First-principles data

| Crystal | Space group | System | Method | V/N [Å3/atom] | measured |
|---|---|---|---|---|---|
| CoPtCu | Imm2 | - | PBEsol | 12 | - |
| Ba2ZnH6 | P-3m1 | (0001) biaxial strain, ε = -1.2% | PET-MAD-S 1.6+D3(BJ) (machine-learned potential) | 13 | - |
| BeCuAgGeTe4 | I-4 | - | vdW-DF2 | 31 | - |
| Sc2GaAlN4 | P4mm | - | r²SCAN | 10 | - |
| MoSi2C3 | P3m1 | - | WC | 11 | - |
| Ta2NbAsP2 | Amm2 | - | LDA | 16 | - |
| NbW2MoB4 | Amm2 | - | PBEsol | 10 | - |
| bcc Mo | - | - | PET-OMAD-S (machine-learned potential) | 15 | volume 15.57 Å³/atom (diffraction) |
| Mg2OS | Cm | - | r²SCAN | 16 | - |
| TiTaVRh | F-43m | - | LDA | 14 | - |
| MoV2S6 | R-3 | +1.6% [11-20] uniaxial strain | rVV10 | 18 | - |
| Lu2InBiO6 | R3 | - | MACE-MPA-0+D3(BJ) (machine-learned potential) | 14 | - |
| BaCuBSe3 | C2/m | at a pressure of 6 GPa | r²SCAN | 22 | - |
| TaNiSi | F-43m | (001) biaxial strain, ε = +1% | MACE-MPA-0 (machine-learned potential) | 15 | - |
| ZnAgIn2Al6 | Amm2 | - | PET-MAD-S 1.6 (machine-learned potential) | 19 | - |
| In4N3P | Cm | - | N12 | 18 | - |